Simulation summary

When hcp cadmium (P6$_3$/mmc) is calculated with r²SCAN (remark: doubtful: it relaxed to a cell whose proportions differ from the given one's by over 8%), the V/N is 21.8 Å³ per atom. In the lab, Cd (P63/mmc) shows a volume of 21.59 Å³/atom (diffraction). We ran GGA-PBEsol on GaAl3N4 (I-42m) (remark: doubtful) and found that its electron effective mass m* is 0.38 mₑ.